First-principles data

crystal; symmetry; system; method; remark; result; lab value
triclinic H₁₂CuSnN₂O₆; P1̄, #2; +3% equibiaxial strain in (100); MS2; doubtful; mh* (harmonic average over directions) 3.370 m₀; -
SnGe; P63mc; +1.6% uniaxial strain along [11-20], other dimensions held; DFT-LDA; -; softest optical mode frequency at q = 0 (negative if unstable) 40.61 cm-1; -
rhombohedral InSbSe₂Te; R3m, #160; -; DFT-LDA; without LO-TO splitting; highest phonon wavenumber at q = 0 (without LO–TO splitting) 189 cm-1; -
Al₆Se₅S; -; two-dimensional structure; PBE0@PBE; -; calculated smallest direct gap 3.454 eV; -
rocksalt KF; -; at a pressure of 7.5 GPa; GW (G0W0 from PBE); -; calculated VBM–CBM gap 10.7 eV; KF (Fm-3m) at ambient pressure: band gap 11.0 eV
hexagonal CrN; P6₃/mmc, #194; -; r²SCAN; -; mean atomic volume 8 Å³ per atom; CrN (Fm-3m): volume 8.92 Å³/atom (diffraction)
Pb2BiTaO6; Pmm2; -; rev-vdW-DF2; -; mean atomic volume 17 Å³ per atom; -
PdAuSn4Sb4; C222; -; GGA-PBEsol; -; mean atomic volume 25 Å³ per atom; -
TiNiSi; F-43m; -3.6% biaxial strain in the (110) plane, other dimensions held; PET-MAD-S 1.6 (machine-learned potential); -; "E_strain 51.70 meV per atom; average in-plane normal stress (+ tensile, − compressive) -17.87 GPa"; -
hexagonal Ga₃B₃N₄As₂; P6̄m2, #187; -; rev-vdW-DF2; -; "crystallographic density Dx 3.854 g/cm^3; ⟨dNN⟩ 1.915 Å; unit cell dimension a 3.317 Å; lattice constant c 20.23 Å; average As-site bond length (3 nearest neighbors) 1.915 Å"; -
Li2LuCl5; I4/m; -1.5% uniaxial strain along [110]; DFT-LDA; -; "lattice constant c 5.237 Å; crystallographic density Dx 3.597 g/cm^3; ⟨dNN⟩ 2.346 Å; shortest Cl–neighbor distance in the first coordination shell 2.270 Å; longest Cl–X distance (X = first-shell neighbor) 2.618 Å; mean transverse strain ε_trans 0.418 %"; -
monoclinic Al₂GaYN₄; Cm, #8; -; AM05; -; calculated smallest direct gap 2.720 eV; -
tetragonal Fe₂YB₂; I4/mmm, #139; -; r2SCAN+rVV10; doubtful: it includes the strain energy of another functional's geometry; formation enthalpy -0.3 eV atom⁻¹; -
monoclinic Sn₂Cu₅Ag; Pm, #6; -; MACE-MPA-0 (machine-learned potential); -; formation enthalpy 0.0 eV atom⁻¹; -
hexagonal AlB₅N₆; P6̄2m, #189; uniaxially strained by -4.5% along [11̄00], zero transverse strain; GFN1-xTB (tight binding); doubtful; average electron effective mass 1.16 m₀; -
orthorhombic Sn₂AuNi₅; Amm2, #38; -; GGA-PBEsol; -; "crystallographic density Dx 11.27 g/cm^3; ⟨dNN⟩ 2.569 Å; unit cell dimension a 4.306 Å; b-axis length 5.474 Å; lattice constant c 9.102 Å; average Ni-site bond length (12 nearest neighbors) 2.663 Å"; -
orthorhombic WTiO₅; Amm2, #38; +4.5% uniaxial strain parallel to [001]; PET-OMat-S (machine-learned potential); -; "E_strain 17.47 meV per atom; longitudinal stress in uniaxial tension (+) or compression (−) 8.881 GPa"; -
ZnCo2Ge; Fm-3m; on the lattice of FeCo2Ge; GGA-PBE; -; magnetic moment per atom 0.1 μB per atom; -
rhombohedral NaAsSe₂; R3̄m, #166; -; PET-OMat-S (machine-learned potential); -; "G_Hill 23.54 GPa; Young's modulus (Voigt–Reuss–Hill average) 58.94 GPa; stiffness matrix element C11 83.41 GPa; stiffness matrix element C12 23.30 GPa; stiffness matrix element C13 22.77 GPa; stiffness matrix element C33 57.19 GPa"; -
orthorhombic VTiNb₂O₈; Pmmm, #47; -; r²SCAN; -; "spin polarization near the Fermi level 63.92 %; max. atomic spin moment ms 1.904 μ_B"; -
hexagonal SnLi₈O₆; P6₃cm, #185; -; rigid-ion Morse (force field); -; bulk modulus B 102 GPa; -
orthorhombic Sn₂Nb; Fddd, #70; -0.5% uniaxial strain parallel to [010]; DFT-LDA; -; mean atomic volume 21 Å³ per atom; unstrained Sn2Nb (Fddd): volume 22.19 Å³/atom (diffraction)
trigonal GaCuO₂; P3m1, #156; at a pressure of 4 GPa; GGA-PBE; -; "⟨vF⟩ 1.245 10⁵ m/s; spin polarization near the Fermi level -23.14 %; max. atomic spin moment ms 0.105 μ_B"; -
cubic BiNbSrKO₆; F4̄3m, #216; -; MACE-MPA-0 (machine-learned potential); -; mean atomic volume 15 Å³ per atom; -